Ag₂KPS₄ (No. 121) / HSE / calculated smallest direct gap: 3.103 eV
CsN3 (P4/mmm) / DD-r2SCANH / calculated smallest direct gap: 6.918 eV
HgK₂SiSe₄ (No. 121), +2.4% uniaxial strain along [001], other dimensions held / vdW-DF2 / calculated smallest direct gap: 1.244 eV
ordered InTa₀.₅Nb₀.₅O₄ (No. 3), +1.5% biaxial strain in the (010) plane / N12-SX / calculated smallest direct gap: 5.154 eV
BeCd2O3 (Imm2), -2.4% biaxial strain in the (001) plane / HSE / calculated smallest direct gap: 1.942 eV / E_strain: 5.588 meV atom⁻¹ / average in-plane stress (σxx + σyy)/2 (tensile > 0): -3.114 GPa
K₆O₂S (No. 162) / LDA / calculated smallest direct gap: 0.899 eV
NiAs-type MgTe (No. 194) / evGW0@r2SCAN / calculated smallest direct gap: 3.365 eV [experimental value: MgTe (F-43m): band gap 3.5 eV (quoted in the Experimental column of Table 1)]
Te₂Se (No. 160) / HSE06+D3(BJ) / calculated smallest direct gap: 0.927 eV
ordered Cd₀.₇₅Zn₀.₂₅S₀.₇₅Te₀.₂₅ (No. 6) / DD-r2SCANH / calculated smallest direct gap: 2.189 eV
Cu₂BaSiS₃Se (No. 1), on the lattice of BaCu2GeS3Se / HSE / calculated smallest direct gap: 2.457 eV
Mg₂OS (No. 59), +1.6% biaxial strain in the (001) plane / HSE / calculated smallest direct gap: 4.306 eV
MgInAlO4 (R3m), +1% uniaxial strain along [0001] / r²SCAN / calculated smallest direct gap: 3.486 eV